1. trigonal Hf₃TaWSi₃N (P-31m, #162), (2-1-12) face: r²SCAN surface energy per unit area 2.24 J/m2
2. rhombohedral CuBe₃ (R3m, #160), (02-21) face: r²SCAN surface energy per unit area 2.44 J/m2
3. monoclinic Ti₂₃N₃₀ (C2/m, #12): r²SCAN net spin moment 0.00 μ_B/atom
4. orthorhombic Mo₃C₂ (Cmcm, #63): r²SCAN cell volume per atom 11.3 Å3/atom
5. rhombohedral iron(III) molybdate (Fe₂Mo₃O₁₂) (R-3c, #167), element: Li: r2SCAN+U average binding energy per Li atom in the voids 2.97 eV, mean lithium intercalation potential 2.97 V, ΔV/V0 on Li insertion -7.7 %, incorporated Li content x (atoms/f.u.) 1, energy of the Li-filled structure relative to competing phases 20 meV/atom
6. monoclinic Tl₂Cd₇Te₁₀ (C2, #5): r2SCAN+rVV10 ΔEf -0.40 eV atom⁻¹
7. InSnS2Cl (Pnma): r2SCAN+rVV10 net spin moment 0.00 μ_B/atom
8. rhombohedral Co₃Ge₂ (R-3m, #166): r²SCAN site magnetic moment (max.) 1.15 Bohr magnetons, net magnetization 0.00 T, abs((N_↑ − N_↓)/(N_↑ + N_↓)) at EF 0.00 %, energy gain of the FM state over the most stable alternative spin configuration -28 meV per magnetic atom
9. cubic potassium metatantalate (KTaO₃) (Pm-3m, #221): HSE ΔEf -2.74 eV atom⁻¹; vs experiment: formation enthalpy -1408 kJ/mol (perovskite, powder, calorimetry)
10. orthorhombic Fe₃(BO₃)₂ (Pnnm, #58): r2SCAN+U OER overpotential 1.50 V, Gibbs free energy change for converting adsorbed OH to adsorbed O 0.69 eV, ΔG_OH* 0.35 eV, absolute deviation of the OH* → O* reaction free energy from 1.6 eV 0.91 eV
11. Al6CrV4SiO24 (P1): r²SCAN ΔEf -2.78 eV atom⁻¹
12. orthorhombic zinc silicon nitride (ZnSiN₂) (Pmc2₁, #26): DD-r2SCANH with spin-orbit coupling calculated electronic band gap 4.92 eV
13. monoclinic Sr₃As₂S₆ (C2/c, #15): optB86b-vdW net spin moment 0.00 μ_B/atom
14. hexagonal Zr₅InBi₃ (P6₃/mcm, #193), (10-10) face: r²SCAN surface energy per unit area 0.96 J/m2
15. omega-titanium: r²SCAN modulus of rigidity (G) 63 GPa, Young's modulus (Y) 157 GPa; vs experiment: shear modulus 60 GPa (polycrystal, resonant ultrasound), Young's modulus 152 GPa (polycrystal, resonant ultrasound)
16. TiAl3-type TaPt₃: r²SCAN cell volume per atom 15.6 Å3/atom; vs experiment: TaPt3 (Pmmn): volume 15.39 Å³/atom (diffraction)
17. Be13C5N2 (Pnma): r²SCAN ΔEf -0.47 eV atom⁻¹
18. monoclinic K₄ZnO₃ (Cc, #9): HSE calculated smallest direct gap 3.01 eV
19. Si3S5 (P-1): r2SCAN+rVV10 volumetric mass density 2.03 g/cm^3, E_compound − E_competing phases 166 meV/atom, cohesive energy 4.27 eV atom⁻¹
20. Pt2PdSi (Cmcm): r²SCAN cell volume per atom 15.3 Å3/atom
21. orthorhombic CsPt₅SnTe₂ (Cmcm, #63): r²SCAN calculated electronic band gap 0.00 eV
22. triclinic P₁₅S₂ (P1, #1): r2SCAN+rVV10 ΔEf -0.02 eV atom⁻¹
23. orthorhombic gadolinium dioxycarbonate (Gd₂O₂(CO₃)) (Cmcm, #63): r²SCAN volumetric mass density 6.67 g/cm^3, E_compound − E_competing phases -38 meV/atom, cohesive energy 6.72 eV atom⁻¹
24. cubic Nb₃V (Fm-3m, #225), (110) face: r2SCAN+rVV10 work function 4.62 eV